Computed values

WC run on Mg4HfAg5 in P4/mmm, (101) facet, film thickness 9.4 Å finished: density of states within about 0.2 eV of the Fermi energy = 0.483 states/eV per atom
BEEF-vdW run on ReGa3 in P4_2/mnm, (100) facet, film thickness 6.5 Å finished: density of states within about 0.2 eV of the Fermi energy = 0.536 states/eV per atom
MGGAC run on NiGe, (10-10) film, about 10 Å thick finished: density of states within about 0.2 eV of the Fermi energy = 0.592 states/eV per atom
WC run on Ni2CuAl in Pmmm finished: density of states within about 0.2 eV of the Fermi energy = 0.357 states/eV per atom, mean Fermi speed = 5.597 10⁵ m/s
DFT (PBEsol) run on dimanganese arsenide (Mn2As) in F-43m, (110) facet, film thickness 7.7 Å (remark: doubtful) finished: density of states within about 0.2 eV of the Fermi energy = 0.703 states/eV per atom, spin polarization near the Fermi level = 42.49 %, maximum atom-resolved spin moment = 2.837 μB
r2SCAN meta-GGA run on MnAu8Cu2, (110) thin film, ~8 Å thick, indexed on the ordered crystal's axes, outermost Au replaced by Pd finished: density of states within about 0.2 eV of the Fermi energy = 0.279 states/eV per atom
MS0 run on ZrNb2N in P4/nmm, (100) facet, film thickness 8.2 Å finished: density of states within about 0.2 eV of the Fermi energy = 0.788 states/eV per atom
r2SCAN+SOC run on LaIrSn in P-62m finished: density of states within about 0.2 eV of the Fermi energy = 0.586 states/eV per atom
DFT (PBEsol) run on LaScTiIr2 in I-4m2, (100) facet, film thickness 4.3 Å finished: density of states within about 0.2 eV of the Fermi energy = 0.928 states/eV per atom
r2SCAN meta-GGA run on HfZr2TiN4 in P3m1, (11-20) facet, film thickness 7.7 Å finished: density of states within about 0.2 eV of the Fermi energy = 0.497 states/eV per atom
DFT (PBEsol) run on MoRu2Ni in Imm2, (100) facet, film thickness 6.8 Å finished: density of states within about 0.2 eV of the Fermi energy = 1.449 states/eV per atom
TASK run on CrGa2Sb2 in Ibam finished: density of states within about 0.2 eV of the Fermi energy = 0.280 states/eV per atom, spin polarization near the Fermi level = 8.78 %, maximum atom-resolved spin moment = 3.396 μB [lab value: CrGa2Sb2 (orthorhombic Iba2): ordered moment = 1.5 μB (ceramic, for Cr, SQUID magnetometry)]
r2SCAN+D3(BJ) run on TiMoSn in I4/mmm finished: density of states within about 0.2 eV of the Fermi energy = 0.734 states/eV per atom
TASK run on HfAsP in P4/nmm finished: density of states within about 0.2 eV of the Fermi energy = 0.310 states/eV per atom
DFT-LDA run on CaNiIn4 in Cmcm, (110) facet, film thickness 12.7 Å finished: density of states within about 0.2 eV of the Fermi energy = 0.489 states/eV per atom
EV93 run on VMoN2 in P-6m2 finished: density of states within about 0.2 eV of the Fermi energy = 0.483 states/eV per atom, mean Fermi speed = 4.227 10⁵ m/s
HSE06 hybrid DFT run on SrCuZnGe2, (100) thin film, ~9 Å thick, indexed on the ordered crystal's axes, outermost Zn replaced by In finished: density of states within about 0.2 eV of the Fermi energy = 0.336 states/eV per atom
r2SCAN+SOC run on LaIrZn in Pnma, (100) facet, film thickness 10.6 Å finished: density of states within about 0.2 eV of the Fermi energy = 0.551 states/eV per atom
DFT (PBEsol) run on IrPdSi2 in Pmc2_1 finished: density of states within about 0.2 eV of the Fermi energy = 0.205 states/eV per atom, arithmetic mean of the Voigt and Reuss shear moduli = 89.63 GPa, polycrystalline Young's modulus (Hill) = 233.8 GPa, Poisson's ratio from the Hill-averaged bulk and shear moduli = 0.304, polycrystalline longitudinal elastic wave velocity v_l = 5.569 km/s, transverse acoustic velocity v_T in polycrystalline form = 2.953 km/s
DFT (PBEsol) run on RuCoGaGe in F-43m, (110) facet, film thickness 8.3 Å finished: density of states within about 0.2 eV of the Fermi energy = 0.603 states/eV per atom
DFT (PBEsol) run on VMo3 in Fm-3m, (110) facet, film thickness 4.4 Å finished: density of states within about 0.2 eV of the Fermi energy = 1.276 states/eV per atom
r2SCAN+SOC run on Mg3Y3Au2Cu in P-62m finished: density of states within about 0.2 eV of the Fermi energy = 0.692 states/eV per atom
r2SCAN+SOC run on YAuCuIn in F-43m, (110) facet, film thickness 7.1 Å finished: density of states within about 0.2 eV of the Fermi energy = 0.517 states/eV per atom
HISS run on Rh5Ni4 in I4/mmm finished: density of states within about 0.2 eV of the Fermi energy = 0.309 states/eV per atom, spin polarization near the Fermi level = -42.54 %, maximum atom-resolved spin moment = 1.444 μB
BEEF-vdW run on GdPt2Si2 in P4/nmm, (100) facet, film thickness 8.3 Å finished: density of states within about 0.2 eV of the Fermi energy = 0.503 states/eV per atom, spin polarization near the Fermi level = -35.10 %, maximum atom-resolved spin moment = 6.751 μB
BEEF-vdW run on Ag2Nb3Se6Te in Amm2, (010) facet, film thickness 15.2 Å finished: density of states within about 0.2 eV of the Fermi energy = 0.239 states/eV per atom
DFT (PBEsol) run on Y2NO in R-3m, (10-10) surface, 9.8 Å film finished: density of states within about 0.2 eV of the Fermi energy = 0.271 states/eV per atom
DFT (PBEsol) run on Au3Sn4, (100) thin film, ~8 Å thick, indexed on the ordered crystal's axes, outermost Sn replaced by Bi finished: density of states within about 0.2 eV of the Fermi energy = 0.479 states/eV per atom
DFT (PBEsol) run on LaNi2GeSb in P4/nmm finished: density of states within about 0.2 eV of the Fermi energy = 0.479 states/eV per atom
DFT-LDA run on HfMn4P2 in P42/mnm, (001) surface, 9.0 Å film finished: density of states within about 0.2 eV of the Fermi energy = 0.832 states/eV per atom
MS0 run on Y2AuSi2, (100) thin film, ~10 Å thick, indexed on the ordered crystal's axes, outermost Y replaced by La finished: density of states within about 0.2 eV of the Fermi energy = 0.497 states/eV per atom
TASK run on LaZr8 in I4/mmm, (001) facet, film thickness 9.0 Å (remark: doubtful) finished: density of states within about 0.2 eV of the Fermi energy = 1.329 states/eV per atom